Computed values

ordered Ba₀.₅Sr₀.₅Hf₀.₅Ti₀.₅O₃ (F-43m, #216) was studied in DFT-HSE06, where its theoretical bandgap energy equals 4.05 eV.
PtK₂As₂ (Cmcm, #63) was studied in DFT-r2SCAN, where its theoretical bandgap energy equals 0.44 eV.
Within GW (G₀W₀@r2SCAN), N₂H₈Rb₃Al₄TaF₂₂ (P1, #1) is found to have a theoretical bandgap energy of 9.86 eV.
In the lab, BiPO4 (P21/c) shows a band gap of 4.49 eV (powder, diffuse reflectance). BiPO4 (P31m) was studied in DFT-HSE06, where its theoretical bandgap energy equals 3.15 eV.
MoTaSe₄ (Pmmn, #59) was studied in r2SCAN+rVV10, where its theoretical bandgap energy equals 0.20 eV.
Mg2(CH2O2N)(BO3) (Ama2) was studied in r2SCAN+rVV10, where its theoretical bandgap energy equals 4.99 eV.
Within DFT-r2SCAN, Pt₃Pa (Pm-3m, #221) is found to have a theoretical bandgap energy of 0.00 eV.
AgGeF₃ (Pa-3, #205) was studied in DFT-r2SCAN, where its theoretical bandgap energy equals 3.95 eV.
Within r2SCAN+rVV10, RuBi₂O₇ (P-1, #2) is found to have a theoretical bandgap energy of 0.23 eV.
Within DFT-HSE06, Sc₂NiLi₂S₅ (R-3m, #166) is found to have a theoretical bandgap energy of 0.00 eV.
Within r2SCAN+rVV10, BiGa3O6 (P21/c) is found to have a theoretical bandgap energy of 3.73 eV.
Within HSE06+D3, AlTiSe3 (Cmc21) is found to have a theoretical bandgap energy of 1.03 eV.